{"formula": "PbCaTi2O6", "sg": "I-42m, tetragonal", "xc": "PBE+U", "volume [A^3/atom]": 12}
{"formula": "2H-Ge", "case": "-0.75% biaxial strain in the (0001) plane", "xc": "DFT-PBE", "volume [A^3/atom]": 24, "observed": "unstrained Ge (Fd-3m): volume 22.63 Å³/atom (298 K, diffraction)"}